Calculations on a (100)-oriented surface of orthorhombic GeZrO4 (space group Cmmm, orthorhombic) (6.5 Å film) with rigid-ion Morse (force field) yield a surface energy of 2.2 J/m2.
With r²SCAN, we obtain for a (100)-oriented surface of tetragonal Cd2MgSe3 (space group I-4m2, tetragonal) (10.7 Å film) an electron affinity of 4.0 eV.
Calculations on a freestanding sheet of tetragonal PbSnO2 (space group P4mm, tetragonal) (1 layer) with LDA (remark: doubtful) yield an electron affinity of 3.4 eV.
Calculations on orthorhombic TaWSe4 (space group Pmmn, orthorhombic) with r²SCAN (remark: doubtful) yield a density of states within about 0.4 eV of the Fermi level of 0.415 states/eV per atom.
Calculations on the (11-20) surface of AuAgAl (space group R3m) (4.4 Å film) with PBE yield a density of states within about 0.2 eV of the Fermi level of 0.524 states/eV per atom.
Calculations on a thin film exposing the (100) face of Tl2PbSnTe4 (about 7 Å thick ({0001} on the underlying hexagonal axes)) with PBEsol yield a lattice constant a of 4.468 Å, a lattice constant b of 7.706 Å, a mean distance to the nearest neighbour of 3.048 Å and a height between the outermost atoms of 6.624 Å.
With PBEsol, we obtain for rhombohedral indium sulfide (In2S3) (space group R-3c, rhombohedral) a volume of 22 Å³/atom. In the lab, In2S3 (R-3c) shows a volume of 21.83 Å³/atom (diffraction).
Calculations on InHClF (space group Pmmm) with PBE yield a density of 3.465 g/cm³, a mean distance to the nearest neighbour of 2.107 Å, a mean distance from F to its 2 nearest neighbours of 2.135 Å and a mean distance from Cl to its 2 nearest neighbours of 2.557 Å.
With PBE, we obtain for hexagonal Ta3Co3Ge2Si (space group P-62m, hexagonal) a spin polarisation near the Fermi level of -4.95 % and a largest spin moment on one atom of 0.387 μB.
With TPSS, we obtain for tetragonal Ti5CN4 (space group I4/m, tetragonal) a density of states within about 0.4 eV of the Fermi level of 0.382 states/eV per atom.
Calculations on a (10-10)-oriented surface of hexagonal vanadium monoselenide (VSe) (space group P63/mmc, hexagonal) (12.7 Å film) with PBEsol yield a work function of 4.6 eV.
Calculations on a neutral Mg vacancy (site 1 of 2) in MgS (space group P63mc) (32-atom cell) with PBE+D3 yield a net spin moment of the cell of 2 μB and a largest spin moment on one atom of 0.586 μB.